Calculated properties

crystal	symmetry	theory	remark	result	observed
tetragonal Ba2InPO6	P4/mmm	PBEsol	-	ρ 6.582 g/cm^3; mean nearest-neighbour (NN) spacing 2.042 Å; a-axis lattice constant 4.054 Å; c-axis length 7.926 Å; mean bond length between the P site and its 2 nearest neighbours 1.566 Å	-
trigonal In2AlAs3	P3m1	r2SCAN	-	ρ 5.023 g/cm^3; mean nearest-neighbour (NN) spacing 2.545 Å; a-axis lattice constant 4.215 Å; c-axis length 10.35 Å; mean bond length between the As site and its 4 nearest neighbours 2.584 Å	-
CsCoCl3	P63/mmc	PBE	-	ρ 3.530 g/cm^3; mean nearest-neighbour (NN) spacing 2.689 Å; a-axis lattice constant 7.388 Å; c-axis length 5.934 Å; mean bond length between the Co site and its 8 nearest neighbours 2.569 Å	a = 7.202, c = 6.032 Å (diffraction)
hexagonal SnC	P6_3mc	PBEsol	-	ρ 6.782 g/cm^3; mean nearest-neighbour (NN) spacing 2.181 Å; a-axis lattice constant 3.562 Å; c-axis length 11.65 Å; mean bond length between the Sn site and its 4 nearest neighbours 2.182 Å	-
Mo3B	Cmcm	PBEsol	-	ρ 9.582 g/cm^3; mean nearest-neighbour (NN) spacing 2.312 Å; a-axis lattice constant 3.118 Å; b lattice parameter 9.132 Å; c-axis length 7.272 Å; mean bond length between the Mo site and its 2 nearest neighbours 2.319 Å	-
cubic Si3TiO8	P-43m	PBEsol	-	ρ 4.371 g/cm^3; mean nearest-neighbour (NN) spacing 1.877 Å; a-axis lattice constant 4.623 Å; mean bond length between the Si site and its 8 nearest neighbours 1.993 Å	-
TaV2MoS6	R3	PBE	not the ground state	ρ 5.571 g/cm^3; mean nearest-neighbour (NN) spacing 2.393 Å; a-axis lattice constant 5.846 Å; c-axis length 17.26 Å; mean bond length between the S site and its 4 nearest neighbours 2.427 Å	-
orthorhombic Hf2ZrGeO8	Amm2	PBEsol	-	ρ 8.296 g/cm^3; mean nearest-neighbour (NN) spacing 1.958 Å; a-axis lattice constant 3.578 Å; b lattice parameter 6.864 Å; c-axis length 10.58 Å; mean bond length between the Ge site and its 4 nearest neighbours 1.900 Å	-
rhombohedral SiC	R-3m	LDA	-	ρ 3.088 g/cm^3; mean nearest-neighbour (NN) spacing 1.741 Å; a-axis lattice constant 3.067 Å; c-axis length 15.88 Å; mean bond length between the C site and its 4 nearest neighbours 1.817 Å	SiC (phase not stated): density = 3200 kg/m³ (filament)
trigonal Zr2TiC3	P-3m1	PBE	-	ρ 6.080 g/cm^3; mean nearest-neighbour (NN) spacing 2.283 Å; a-axis lattice constant 3.255 Å; c-axis length 7.928 Å; mean bond length between the Zr site and its 6 nearest neighbours 2.328 Å	-
hexagonal CaY6Li	P-6m2	PBE	-	ρ 3.730 g/cm^3; mean nearest-neighbour (NN) spacing 3.540 Å; a-axis lattice constant 7.216 Å; c-axis length 5.730 Å; mean bond length between the Li site and its 12 nearest neighbours 3.577 Å	-
rhombohedral TiVO3	R3c	LDA	not the ground state	ρ 5.093 g/cm^3; mean nearest-neighbour (NN) spacing 1.951 Å; a-axis lattice constant 4.883 Å; c-axis length 13.90 Å; mean bond length between the V site and its 6 nearest neighbours 1.978 Å	-